{"compound": "rhombohedral KZn2BO3Br2", "space_group": "R32, rhombohedral", "system": "Cu(i)⁰, 36-atom cell", "expt.": "undoped KZn2BO3Br2 (R32): optical gap 5.93 eV (UV absorption)", "method": "HSE", "theoretical largest gap near EF [eV]": 3.619, "theoretical energy gap between occupied and unoccupied states [eV]": 0.000}
{"compound": "trigonal ordered In0.5Ga0.5F3", "space_group": "P-31c, trigonal", "system": "O(i)⁰, 48-atom cell", "method": "DD-r²SCANH", "theoretical largest gap near EF [eV]": 8.623, "theoretical energy gap between occupied and unoccupied states [eV]": 8.623}
{"compound": "monoclinic Ba2TiO4", "system": "Bi(Ba) (8-fold site), 1 in 8", "method": "r²SCAN+rVV10", "theoretical largest gap near EF [eV]": 2.022, "theoretical energy gap between occupied and unoccupied states [eV]": 1.236}
{"compound": "Rb2MgZnF6", "space_group": "P4/mmm", "system": "neutral Mg interstitial, 30-atom cell", "method": "mBJ", "theoretical largest gap near EF [eV]": 4.792, "theoretical energy gap between occupied and unoccupied states [eV]": 4.792}